Computed values

1. tetragonal ordered Ba0.25Sr0.75NiSi (space group #107), under 3 GPa: HSEsol+SOC mean density of states in a window of roughly ±0.4 eV centred on EF 0.496 states/eV per atom
2. trigonal MoNb2ZrS8 (space group #156): optPBE-vdW mean density of states in a window of roughly ±0.4 eV centred on EF 0.460 states/eV per atom, maximum local spin moment 0.000 μ_B
3. beta-PbO2 (space group #136), (110) plane strained biaxially by +1%: DFT (LDA) lowest zone-centre optic mode frequency (negative when imaginary) 39.86 cm^-1
4. monoclinic ordered Al0.5In0.25Ga0.25Te0.5Se0.25S0.25 (space group #8): OFR2 directional harmonic mean hole mass ⟨1/mh*⟩⁻¹ 0.472 m_e
5. tetragonal GaPtCoTi (space group #119): MACE-MPA-0 (machine-learned potential) elastic modulus C44 76.28 GPa, Poisson's ratio νH in the Hill approximation 0.340
6. monoclinic VCdMgO4 (space group #8): r2SCAN+D3(BJ) (remark: doubtful: it includes the strain energy of another functional's geometry) ΔEf -2.23 eV atom⁻¹
7. cubic AuBa2P (space group #225): DFT (PBEsol) electron effective mass 0.13 m_e
8. Cu3Au-type Ir3Ti: DFT (r2SCAN) (remark: without LO-TO splitting) highest optical phonon frequency at Γ 209 cm^-1
9. orthorhombic GaAgPt2 (space group #69): DFT (r2SCAN) unit-cell parameter a 5.794 angstrom, b-axis length 5.795 angstrom, unit cell dimension c 7.310 angstrom, ρ 15.37 g/cc, nearest-neighbor distance averaged over all atoms 2.745 angstrom, average distance from Ag to its 12 nearest neighbors 2.796 angstrom
10. cubic LuF3 (space group #221), starting from the Pm-3m structure: DFT (PBEsol) low-frequency dielectric constant 6.5 [experiment: LuF3 (Pnma): static permittivity 16.11 (along c, 295 K, polarized infrared reflectance)]
11. hexagonal Zn2Sc (space group #191): OFR2 mean density of states in a window of roughly ±0.2 eV centred on EF 0.641 states/eV per atom, average electron speed at the Fermi level 5.007 10⁵ m/s
12. rhombohedral IrRu3Sc2 (space group #166): hybrid DFT (HSE06) (remark: without LO-TO splitting) highest optical phonon frequency at Γ 288 cm^-1
13. rhombohedral BiMg2SbO6 (space group #148): SevenNet-l3i5 (machine-learned potential) average volume per atom 13.6 Å3/atom
14. cubic SnSrBr6 (space group #225): DFT (PBEsol) Poisson's ratio νH in the Hill approximation 0.371
15. BeO (space group P63/m): DFT (LDA) calculated minimum direct band gap 6.408 eV [experiment: BeO (wurtzite, P63mc): band gap 10.5 eV (approximate value)]
16. orthorhombic AlGa2PSb2 (space group #44): DFT (r2SCAN) directional harmonic mean hole mass ⟨1/mh*⟩⁻¹ 0.140 m_e